Calculated properties

Compound  Symmetry  Case  Functional  Remark  E_vac − EF [eV]  experiment
WMo2C3  Cm  (010) surface, 8.7 Å film  rev-vdW-DF2  -  4.5  -
SnTaVS6  P312  sheet, 1 layer  r2SCAN  doubtful  5.9  -
(110) TiMoN surface  I4_1md  5.9 Å film  PBE  -  3.5  -
MnP-type IrSi  Pnma  (100) surface, 13.9 Å film  r2SCAN+SOC  -  5.1  IrSi (Pnma): work function 5.08 eV (photoemission in UHV)
(010) Pd2GeSi surface  P2_1/m  5.2 Å film  r2SCAN  -  4.5  -
(001) PtPb4 surface  Ccce  6.7 Å film  PBEsol  -  3.8  -
(10-10) Zr2BC surface  R-3m  5.8 Å film  WC  -  3.8  -
WMoC  I-4m2  (100) surface, 6.5 Å film  r2SCAN  -  4.4  -
Co2Ag2Al3  Cm  (010) surface, 7.1 Å film  PW91  -  4.0  -
(110) Fe2CoPd surface  P4/mmm  3.9 Å film  PBE  -  4.6  -
NiFe  R-3m  (10-10) surface, 5.7 Å film  PBEsol  -  4.7  -
VSeTe  P-3m1  nanosheet, 4 layers  PBE+D3(BJ)  -  4.8  -
CoFe  -  thin film exposing the (110) face, about 10 Å thick, with Hf for the outermost Fe  PBE  -  3.8  -
(100) WMo surface  Cmmm  9.4 Å film  PBEsol  -  4.1  -
(010) YNiC2 surface  Amm2  9.0 Å film  r2SCAN  -  4.2  -
(100) ε-Au3In surface  -  7.1 Å film  PBEsol  -  4.9  -
Y3Au2  -  thin film exposing the (100) face, about 8 Å thick, with Cu for the outermost Au  PBEsol  -  3.3  -
nickel monoboride (NiB)  -  thin film exposing the (001) face, about 9 Å thick  PBEsol  -  5.3  -
(100) NbW2 surface  Fmmm  8.0 Å film  vdW-DF-cx  -  4.3  -
HfZrTiSe6  Cm  nanosheet, 2 layers  LDA  -  5.6  -
(110) BeCo surface  Pm-3m  9.2 Å film  PBE  -  4.9  -
LaIrNiAs2  P4/nmm  (100) surface, 4.4 Å film  PBE  -  3.8  -
SnSiTe  P4/nmm  sheet, 1 layer  PBE  -  5.1  -
(100) Cu2As surface  P4/nmm  5.6 Å film  PBE  -  4.7  -
cadmium oxide (CdO)  -  thin film exposing the (10-10) face, about 12 Å thick, with Cu for the outermost Cd  LDA  -  6.0  -
Nb2C  -  (10-10) film, about 8 Å thick, with W for the outermost Nb  rSCAN  -  4.1  -
(0001) MoAlSi surface  P3_212  11.0 Å film  r2SCAN  -  4.1  -
Li2AgPb  -  thin film exposing the (110) face, about 9 Å thick  LDA  -  4.2  -
(0001) Pt2Si3 surface  P6_3/mmc  18.1 Å film  PBE  -  4.3  -
Ni2SbAs  P-6m2  (11-20) surface, 9.4 Å film  PBEsol  -  4.8  -
(11-20) NaCu4Sb2 surface  R-3m  6.4 Å film  r2SCAN  -  4.0  -
(010) Sc3CoC4 surface  Immm  8.6 Å film  PBE  -  4.0  -